HSE gives tetragonal BrCl$_2$Cu$_3$ in No. 119 a theoretical least direct gap of 2.35 eV.
HSE gives trigonal Ru$_4$SnTe$_2$Zr$_3$ in No. 156 a theoretical least direct gap of 1.31 eV.
HSE gives K2Cu2NiO4 in C2/m a theoretical least direct gap of 2.67 eV.
HSE predicts that tetragonal Ba$_2$O$_4$Pb in No. 138 has a theoretical least direct gap of 2.49 eV and a theoretical band gap with spin-orbit coupling of 2.46 eV. Experimentally, Ba2O4Pb (tetragonal, I4/mmm) has a band gap of 1.7 eV (powder).